Calculated properties

## RuRhP in Pnma, #62
GGA-PBEsol results
mean atomic volume: 13 A^3/atom

## Ba2Pd2Sn in C2/c, #15
r²SCAN results
theoretical density: 7.18 g/cm3
signed distance to the hull of all other phases (positive above): 44 meV/atom
cohesive energy (E_coh): 3.83 eV per atom
N(E_F): 0.65 per eV per atom

## Pb3ZnSnGe4O14 in P1, #1
r2SCAN+U, scaled to measurement results
Mn²⁺ emission energy (r2SCAN+U): 1.75 eV

## AlSb, doped with 10^17.6 cm⁻³ Mg, grown at 540 °C with anion share 0.5 and 10^−1 bar of hydrogen, annealed at 450 °C
Our DFT code (r2SCAN) results
remark: an upper limit
compensating charge density (log10 of the value in cm⁻³): 12

## CsPt2P2 in C2/m, (11-1) surface
r²SCAN results
surface energy γ: 0.4 J/m2

## Ba2Rh3Pt in R-3m
r²SCAN results
remark: the magnetic order is undecided
maximum on-site magnetic moment: 0.23 μ_B
volume magnetization μ_0M: 0.06 T
spin polarization ratio at the Fermi energy (absolute value): 36 %
E(lowest non-FM order) − E(FM): 1.2 meV per magnetic atom

## Ge5 slab terminated by Cl on the first face and NC on the opposite face, with −2% strain and 25×10¹² holes/cm²
VASP (PBE, rigid bands) results
electric-field-induced band gap shift: -8 meV
gate bias voltage: -2.97 V
capacitive effective thickness: 1.63 nm

## Hf2Pd3Au3 in P-4m2
r²SCAN results
heat of formation: -0.7 eV per atom

## Zr2ON2 in Iba2
r²SCAN results
heat of formation: -2.4 eV per atom

## UZrB24 in R-3m, #166
r²SCAN results
theoretical density: 4.77 g/cm3
signed distance to the hull of all other phases (positive above): 12 meV/atom
cohesive energy (E_coh): 6.39 eV per atom
N(E_F): 0.11 per eV per atom

## SiGe:Ga (7% Ge, N_Ga = 10^20.21 cm⁻³, T_growth = 450 °C)
VASP (PBEsol with hybrid band edges) results
log10 of the free hole concentration p in cm⁻³: 20.14
E_A − E_V: 0.0406 eV
dopant supersaturation: 0.657 eV

## normal spinel MgIn2S4
HSE results
theoretical minimum direct band gap: 2.75 eV

## DyMgSi in Pnma, #62, (001) facet
r²SCAN results
surface energy γ: 1.2 J/m2

## crystal of MoS2 grown at anion share 1 and a temperature of 675 °C, with arsenic doping of 10^15.7 per cm³
VASP (PBEsol with hybrid band edges) results
remark: in holes, at the solubility limit
log10 doping limit (cm⁻³): 12.59

## cubic inverse perovskite Ca3SiO
r2SCAN+rVV10 results
theoretical minimum direct band gap: 0.15 eV
expt.: Ca3SiO (Pnma): band gap = 0.87 eV (powder, diffuse reflectance)

## La3Rh2Cu2Zn4 in Immm, (011) surface
RPBE results
RPBE ΔE_ads(*O): -1.57 eV

## Ni2ZrGa in P63/mmc, #194, (0001) facet, spin-paired calculation
r²SCAN results
surface energy γ: 2.0 J/m2

## AuGaO2 in R-3m, #166
r2SCAN+rVV10 results
heat of formation: -1.4 eV per atom

## Li3LaP2 in P-3m1, face: (0 0 1)
r2SCAN, with faces that a learned potential relaxed and DFT didn't results
5 nm particle formation energy from slabs optimized with a machine learning potential rather than DFT: -1.034 eV per atom

## cubic LaH3, (110) facet
GGA-PBE results
surface energy γ: 0.7 J/m2

## vacancy on a threefold site of HfO2 at a relative chemical potential Δμ(O) of −2.1 eV
Our DFT code (r2SCAN, Freysoldt) results
remark: Fermi level 2 eV below the conduction edge
energy cost of forming the defect: 3.77 eV

## lead in silver at 400°C
VASP (PBE) results
solute–vacancy pair binding energy (E_bind): 0.291 eV
attempt frequency ν_0: 1.41 THz
log10 of the solute diffusion coefficient in cm²/s: -10.96

## AgTi2NbS6 in R-3, #148, (2-1-16) facet
r2SCAN+rVV10 results
surface energy γ: 0.5 J/m2

## CeCo2Si2 in I4/mmm
r²SCAN results
theoretical density: 6.84 g/cm3
signed distance to the hull of all other phases (positive above): -75 meV/atom
cohesive energy (E_coh): 5.25 eV per atom
N(E_F): 0.86 per eV per atom